DFT results

HSE06 hybrid DFT predicts that Si2C3 [I-4m2] (+1.2% uniaxial strain along [001]) has a theoretical Eg (direct) of 2.614 eV.
HSE06@PBE predicts that chalcopyrite MgSnAs2 [I-42d] has a theoretical Eg (direct) of 1.163 eV.
GW (G0W0 from PBE) predicts that orthorhombic indium monoiodide (InI) [Cmcm] (at 3 GPa) has a theoretical Eg (direct) of 1.438 eV.
GFN1-xTB (tight binding) predicts that β-trisilicon tetranitride (uniaxial strain ∥ [0001]: +2%) has a theoretical Eg (direct) of 5.391 eV. In experiments on unstrained Si3N4 (Fd-3m), the band gap is 4.85 eV (powder, soft X-ray emission and absorption).
HSEsol gives Li2ThN2 [P-3] (at 9 GPa) a theoretical Eg (direct) of 3.338 eV.
HSE06 hybrid DFT gives rhombohedral LiCa3MgB3N6 [R-3m] (under biaxial strain of +2.4% in the (0001) plane) a theoretical Eg (direct) of 3.670 eV.
PBE0 gives orthorhombic ZnSnPAs [I212121] (uniaxial strain ∥ [001]: -1.5%) a theoretical Eg (direct) of 1.827 eV.
DFT (PBEsol) predicts that CdZn3O4 [Cm] (+2.4% biaxial strain in the (001) plane) has a theoretical Eg (direct) of 0.240 eV. In experiments on CdZn3O4 (alloy, P63mc), the band gap is 2.46 eV (film, near-band-edge luminescence).
DFT (PBE) gives monoclinic Sb4GaVS10 [Cm] a theoretical Eg (direct) of 0.764 eV.
DFT (PBE) predicts that monoclinic zirconium oxide [P21/c] has a theoretical Eg (direct) of 3.705 eV. In the lab, it shows a smallest direct gap of 5.3 eV (monoclinic, electron energy loss spectroscopy).
r2SCAN meta-GGA predicts that ScAlN2 [P4/mmm] (+1.6% biaxial strain in the (110) plane) has a theoretical Eg (direct) of 1.129 eV.
HSE06@PBE gives trigonal ordered Hg0.25Cd0.75S [P3m1] a theoretical Eg (direct) of 1.397 eV.
HSE06@PBE predicts that orthorhombic ordered Cd0.5Zn0.5S [Pmc21] has a theoretical Eg (direct) of 2.443 eV.
PBE0@PBE predicts that rhombohedral ordered Ga0.5Al1.5O3 [R3] has a theoretical Eg (direct) of 7.439 eV. In the lab, Ga0.5Al1.5O3 (alloy, R-3c) shows a band gap of 7.88 eV (film, XPS energy-loss onset).
HSE06@PBE predicts that monoclinic GaAl2N2As [P21] has a theoretical Eg (direct) of 2.933 eV.
DFT (PBEsol) predicts that monoclinic niobia (Nb2O5) [P2/m] (uniaxial strain ∥ [010]: -2%) has a theoretical Eg (direct) of 2.596 eV. Experiment gives unstrained Nb2O5 (orthorhombic, Pbam) a band gap of 3.5 eV.